Task: estimate the PBEsol result for a (001) film of Zr3NbBi (about 11 Å thick (on the ordered crystal's own axes), with Sn for the outermost Bi).
Answer: avg. NN distance rNN 2.935 Å, distance between the outermost atomic planes 9.076 Å and separation between a replacement atom and the closest atom in the rest of the thin film 2.993 Å

Task: estimate the OFR2 result for manganese at the indium position in hexagonal gadolinium indate (1/6 substitution) (remark: doubtful: it includes the strain energy of another functional's geometry).
Answer: ΔE_sub -0.36 eV

Task: estimate the r²SCAN result for a neutral Al vacancy (site 1 of 2) in Mo12IrNiAl2 in Pmm2 (32-atom cell).
Answer: average nearest-neighbor outward relaxation at the defect site -0.043 Å and greatest distance moved by any host atom 0.066 Å

Q: What does PBEsol give for the (11-20) face of ordered In0.5Al0.5Se in R3m (t_film = 5.6 Å)?
A: The avg. NN distance rNN is 2.515 Å, the film thickness t from the outermost nuclear positions is 4.182 Å and the smallest interatomic separation is 2.351 Å.

Task: estimate the MS-B86bl result for the (010) surface of Y6NiBr10 in P-1 (8.1 Å film).
Answer: electron affinity 3.03 eV

Task: estimate the r2SCAN+D3(BJ) result for RhTe6Br3 in R-3c.
Answer: cell length a 14.78 Å and lattice constant c 9.816 Å
Experimentally, RhTe6Br3 (R-3c) has a = 14.619 Å (single crystal, 293 K, single-crystal X-ray diffraction).

Q: What does HSE06 give for Sb substituting for Te in ZnGaAlSe3Te in P1 (1 in 5)?
A: The ΔE_sub is 1.54 eV.

Task: estimate the PBEsol result for lithium at the copper position (site 1 of 4) in Mg3Cu8In in Cm (1/24 substitution).
Answer: ΔE_sub -0.01 eV

Q: What does HSE06 give for a (101) slab of ZrTiAg (approx. thickness 10 Å, Li instead of the outermost Ag)?
A: The calculated band gap Eg is 0.00 eV.

Q: What does optB86b-vdW give for the (110) face of Ta5Ru in C2/m (t_film = 9.2 Å)?
A: The work function φ is 3.99 eV.

Task: estimate the SCAN+rVV10 result for ordered CsLaS0.5Se1.5 in P3m1.
Answer: calculated widest band gap in the vicinity of the Fermi level 2.550 eV and calculated gap between the highest occupied and lowest unoccupied levels 2.550 eV

Q: What does PBEsol give for a neutral oxygen monovacancy in Sr2TiGaO6 in Fm-3m (30 atoms per supercell, pure elements as reference)?
A: The energy of formation is -0.18 eV.